Q: What does BEEF-vdW give for Se-site Cl (site 1 of 2) in 4Hb-tantalum diselenide (1 in 24) (remark: doubtful: it includes the strain energy of another functional's geometry)?
A: The substitution energy is -0.6 eV.

Q: What does DFT (r2SCAN) give for a (010) slab of Ti3Ru (Immm) (8.9 Å film)?
A: The mean distance to the nearest neighbour is 2.565 Å, the distance between the film's outermost nuclei is 6.756 Å and the shortest distance between two atoms is 2.511 Å.

Task: estimate the SOGGA result for a (10-10) slab of KCoCl3 (about 12 Å thick (on the ordered crystal's own axes), with Rb for the outermost K).
Answer: density of states within about 0.2 eV of the Fermi level 0.851 states/eV per atom, spin polarisation near the Fermi level -94.93 % and largest spin moment on one atom 2.430 μB

Q: What does DFT-PBEsol give for PdGeBi (C2/m)?
A: The elastic Debye temperature is 186.1 K.

Q: What does PET-OMat-S (machine-learned potential) give for a neutral Ta vacancy (site 2 of 2) in YScTa2O8 (P2) (24-atom cell, from the pure elements)?
A: The formation energy is 17.2 eV.

Task: estimate the DFT-PBEsol result for a (101) slab of BaIr2B2 (I4/mmm) (7.4 Å film).
Answer: work function 4.3 eV

Q: What does DFT (r2SCAN) give for Au substituting for Cu (next to 3 Ca and 6 Mg) in CaMgCu (P31m) (1 in 18)?
A: The lattice constant a is 7.466 Å, the lattice constant c is 4.241 Å, the mean distance from the doped site to its 9 nearest neighbours is 2.905 Å and the change in volume per atom is 0.335 %.

Q: What does PBEsol+SOC give for a (001) slab of MnAl2Ge (Cmcm) (3.9 Å film)?
A: The magnetic moment is 0.1 μB/atom.

Task: estimate the HSE12 result for a (100) slab of Hf5N4 (I4/m) (14.2 Å film) (remark: doubtful: it includes the strain energy of another functional's geometry).
Answer: surface energy 2.2 J/m2

Task: estimate the hybrid DFT (HSE06) result for a (110) slab of NbAu4 (I4/m) (4.5 Å film).
Answer: work function 4.8 eV

Q: What does hybrid DFT (HSE06) give for Cu2In2Se3S (C2)?
A: The hole mass (harmonic mean over directions) is 0.338 m_e and the energy of mixing from CuInSe2 and CuInS2 in the I-42d structure is 2.701 meV/atom.

Task: estimate the DFT (r2SCAN) result for Sb-site Si in SrMn2Sb2 (P-3m1) (1 in 12).
Answer: lattice constant a 4.535 Å, lattice constant c 7.779 Å, mean distance from the doped site to its 4 nearest neighbours 2.556 Å and change in volume per atom -1.971 %

Task: estimate the hybrid DFT (HSE06) result for In3GaAs3P (P4/mmm).
Answer: density of states within about 0.4 eV of the Fermi level 0.428 states/eV per atom

Q: What does SOGGA11-X give for a neutral Cd vacancy (site 6 of 8) in Cd8SSe7 (P3m1) (48-atom cell) (remark: doubtful: the run may have ended in a false, metastable or unconverged electronic or spin state)?
A: The calculated widest gap near the Fermi level is 1.441 eV, the calculated gap between filled and empty levels is 0.000 eV, the net spin moment of the cell is 0.500 μB and the largest spin moment on one atom is 0.132 μB.

Task: estimate the N12 result for Cl substituting for S in SnSSe (F-43m) (1 in 16) (remark: doubtful).
Answer: substitution energy -0.8 eV

Task: estimate the hybrid DFT (HSE06) result for a (110) slab of Pt2Ni3Al5 (P4/mmm) (6.3 Å film).
Answer: calculated band gap 0.0 eV

Q: What does hybrid DFT (HSE06) give for Y2Pt3PdGa2 (P3m1)?
A: The density of states within about 0.4 eV of the Fermi level is 0.428 states/eV per atom.

Q: What does HSEsol give for TaNi2Al2Ge (I4/mmm) (remark: doubtful: the cell and its end members may not have kept one structure)?
A: The energy of mixing from TaNi2Al3 and TaNi2Ge3 in the P4/mmm structure is -71.78 meV/atom.

Task: estimate the DFT (r2SCAN) result for L12 NbRh3.
Answer: lattice constant a 3.866 Å, density 11.54 g/cm³, mean distance to the nearest neighbour 2.734 Å and shortest distance between two atoms 2.734 Å
Experimentally, it has a = 3.857 Å (diffraction).

Task: estimate the DFT-PBEsol result for the (11-20) surface of AuCoO2 (R-3m) (7.2 Å film) (remark: doubtful).
Answer: surface energy 1.5 J/m2

Q: What does hybrid DFT (HSE06) give for a (100) slab of SrPd2Sb (Pnma) (7.8 Å film) (remark: doubtful: it includes the strain energy of another functional's geometry)?
A: The surface energy is 1.0 J/m2.

Q: What does DFT (r2SCAN) give for Si-site Ge in zircon-type ZrSiO4 (1 in 6)?
A: The substitution energy is 4.0 eV.

Task: estimate the DFT (LDA) result for HfTi2Se6 (P-31m).
Answer: density of states within about 0.2 eV of the Fermi level 0.288 states/eV per atom

Q: What does HISS give for a neutral Cu-on-Pt antisite defect in Pt2NiCu5 (Pbam) (32-atom cell)?
A: The density of states within about 0.4 eV of the Fermi level is 0.332 states/eV per atom.